First-principles data

| formula | space group | theory | cell volume per atom [Å³/atom] | observed |
|---|---|---|---|---|
| AlGaP2 | P-4m2, tetragonal | PBE | 21 | - |
| HfSnO4 | P21/c, monoclinic | PBEsol | 12 | - |
| Mg3As2 (magnesium arsenide) | Pn-3m, cubic | r2SCAN | 23 | volume 22.70 Å³/atom (diffraction) |
| CuAl4 | Immm, orthorhombic | PET-MAD-S 1.6 (machine-learned potential) | 15 | - |